Computed values

compound, symmetry, functional, volume [Å³ per atom], measured
Cd₂NaKH₆, "R32, #155", DFT (r2SCAN), 13.0, -
CsTaS5, P21, r2SCAN+rVV10, 27.5, -
ScC₂O₄Br₃, "C2/m, #12", r2SCAN+rVV10, 21.4, -
Co₄Fe₃B, "Cmcm, #63", DFT (PBE), 10.5, -
CdCu₂O₂, "I4̄2d, #122", DFT (r2SCAN), 14.5, -
Sn₄Rh, "P4/mmm, #123", DFT (r2SCAN), 24.5, -
HgEr, "Pm3̄m, #221", DFT (PBE), 25.1, volume = 24.21 Å³/atom (diffraction)
NiLiB, "Fddd, #70", DFT (PBE), 9.7, -